Computed values

mercury sulfide (P63mc) (-1.5% biaxial strain parallel to (10-10)) was studied in Stillinger-Weber (force field), where its E_strain equals 3.680 meV per atom and its mean in-plane stress σ_∥ (positive = tensile) equals -1.573 GPa.
AgZn (R-3m) (on the lattice of CuZn) was studied in GGA-PBEsol, where its mean NN distance equals 2.571 angstrom and its average of the 12 shortest interatomic distances from the Ag site equals 2.600 angstrom.
Ti2TaNbW4 (P2/m) was studied in GGA-PBEsol, where its electronic density of states near the Fermi level (within about 0.2 eV) equals 1.151 states/eV per atom, its isotropic shear modulus μ (Hill approximation) equals 70.56 GPa and its isotropic Young's modulus in the Voigt–Reuss–Hill (VRH) scheme equals 192.1 GPa.
Within GGA-PBEsol, BaAlGeH (P3m1) (uniaxial strain ε = -2.25% along [0001]) is found to have a mean atomic volume of 20.3 A^3/atom. As measured, unstrained BaAlGeH (P3m1) has a volume of 21.32 Å³/atom (300 K, diffraction).
Within RPBE, PtPdCl8 (Imm2) is found to have a mean atomic volume of 25.1 A^3/atom.
Within r²SCAN, NiCuMg (P3m1) (lattice fixed to that of NiCuIn) is found to have an electronic density of states near the Fermi level (within about 0.2 eV) of 0.589 states/eV per atom.
Within GGA-PBE, Ga2AlP2Sb (P3m1) (lattice fixed to that of Ga2AlAs2Sb) is found to have a mean NN distance of 2.488 angstrom and an average of the 4 shortest interatomic distances from the P site of 2.504 angstrom.
Within PET-MAD-S 1.6+D3(BJ) (machine-learned potential), InGaSe2 (P63mc) is found to have a C44 of 8.88 GPa.
MgTiCo6C2 (P4/mmm) (uniaxial strain ε = +2% along [100]) was studied in GGA-PBEsol, where its E_strain equals 4.777 meV per atom and its σ (uniaxial, tension positive) equals 7.331 GPa.
Within r²SCAN, Nb4MoN5 (R-3m) (at 5 gigapascals) is found to have a mean atomic volume of 10.5 A^3/atom.
Within HSE06@PBE, Rb3NbO8 (I-42m) (on the lattice of K3NbO8) is found to have a computed bandgap energy of 5.19 eV.
Ru2CoNi (P3m1) was studied in MACE-MPA-0 (machine-learned potential), where its lowest optical-branch frequency at the BZ center (negative for an imaginary mode) equals 113.4 cm⁻¹.